Computed values

With PBEsol, we obtain for Li<sub>2</sub>MgGeSe<sub>4</sub> (I-4, no. 82) a volume of 24.1 Å³ per atom.

Calculations on W2Mo2SeS7 (P1) with GFN1-xTB (tight binding) (remark: doubtful: it relaxed to a cell whose proportions differ from the given one's by over 8%) yield a volume of 17.4 Å³ per atom.

With LDA, we obtain for ScPdCuGe<sub>2</sub> (I-4m2, no. 119) a volume of 15.7 Å³ per atom.

Calculations on Ga2AlN3 (I-4m2) (-0.75% biaxial strain in the (110) plane) with MS2 yield a volume of 11.3 Å³ per atom.

Calculations on Ca2CdCuGa6 (C222) with PBEsol+D3(BJ) yield a volume of 18.3 Å³ per atom.

With r2SCAN, we obtain for Ag<sub>2</sub>Al<sub>2</sub>S<sub>3</sub>Te (C2, no. 5) a volume of 23.3 Å³ per atom.

With PBEsol, we obtain for MgCd<sub>2</sub>ZnSe<sub>4</sub> (P-42m, no. 111) a volume of 26.1 Å³ per atom.

Calculations on ScBiS (P4/nmm) with r2SCAN yield a volume of 23.7 Å³ per atom.

With HSE06, we obtain for Ta<sub>4</sub>NiCo (I422, no. 97) (+1.5% uniaxial strain along [001]) a volume of 15.5 Å³ per atom.

Calculations on rock-salt scandium monosulfide (Fm-3m, no. 225) (-0.75% uniaxial strain along [001]) with optB86b-vdW yield a volume of 17.3 Å³ per atom. Measurements on unstrained ScS (Fm-3m) find a volume of 17.23 Å³/atom (diffraction).

With SevenNet-0 (machine-learned potential), we obtain for ZrSn3O8 (I-42m) a volume of 12.0 Å³ per atom.

With r2SCAN, we obtain for LaLu<sub>3</sub>O<sub>4</sub>F<sub>4</sub> (Imm2, no. 44) a volume of 13.7 Å³ per atom.

With LDA, we obtain for CaBiAsO<sub>6</sub> (P312, no. 149) a volume of 12.6 Å³ per atom.

With PBEsol, we obtain for Nb<sub>2</sub>Pt (I4/mcm, no. 140) (-1.6% biaxial strain in the (001) plane) a volume of 17.0 Å³ per atom.

Calculations on Mn<sub>3</sub>Ge (P6<sub>3</sub>/mmc, no. 194) with AM05 yield a volume of 11.5 Å³ per atom.

With r2SCAN, we obtain for SnPb<sub>3</sub>Se<sub>3</sub>Te (R3m, no. 160) a volume of 33.5 Å³ per atom.